## hexagonal lanthanum tribromide, (0001)-plane biaxial strain: +2.4%, cell clamped out of plane
vdW-DF2 results
computed direct band gap: 2.450 eV
expt.: unstrained LaBr3 (P63/m): band gap 5.9 eV